First-principles data

Zr2Se3S in Cm, No. 8, two-dimensional structure, 2-layer stack / PBE+D3(BJ) / cleaving energy 0.46 J m-2
Li4SiO4 in Cmcm, No. 63 / DFT-PBEsol / electron effective mass 0.62 m₀
beta-Sn in I4_1/amd, No. 141 / PET-OMAD-S (machine-learned potential) / atomic volume 26.8 Å^3/atom [experimental value: volume 27.05 Å³/atom (diffraction)]
BaZrO3 in I4/mcm, N substituting for O (6-fold site), 16.7% N / DFT-PBEsol / net spin magnetic moment per cell 1 μB / maximum site-projected spin moment 0.634 μB
Y2HfGeO7 in Cm, No. 8, (010)-oriented surface, 4.6 Å thick film / DFT-PBE (remark: doubtful: it includes the strain energy of another functional's geometry) / γ_surf 1.26 J m-2
Ru2B3 in P6_3/mmc, No. 194, neutral Ru antisite on the B site (Ru_B) (6-fold site), 40-atom supercell, B-rich conditions / DFT-r2SCAN / defect formation enthalpy ΔHf 8.06 eV
Li2TaNbO6 in R3, No. 146 / DFT-PBE / reciprocal of the direction-averaged inverse hole effective mass 1.917 m₀
Ti2Pt2GeSi in R3m, neutral Ge-on-Ti antisite (site 1 of 2), 24-atom cell / DFT-HSE06 / theoretical width of the largest electronic gap close to EF 0.800 eV / theoretical energy of the lowest unoccupied state relative to the highest occupied state 0.800 eV
Sc2Pb in P63/mmc, (10-10) surface, 17.8 Å film / DFT (LDA) (remark: doubtful: it includes the strain energy of another functional's geometry) / γ_surf 1.33 J m-2
MoTeSe, two-dimensional structure / PET-OMat-S (machine-learned potential) (remark: doubtful: the cell and its end members may not have kept one structure) / mixing energy relative to isostructural MoTe2 and MoSe2 sheets 10.22 meV/atom
BiSb3Te6 in Cm, neutral Te vacancy (site 6 of 6), 30-atom cell, from the pure elements / r²SCAN+rVV10 (remark: doubtful: it includes the strain energy of another functional's geometry) / defect formation enthalpy ΔHf 1.67 eV
B20 CrSi / DFT (LDA) / density of states within about 0.2 eV of the Fermi energy 1.094 states/eV per atom / maximum site-projected spin moment 0.000 μB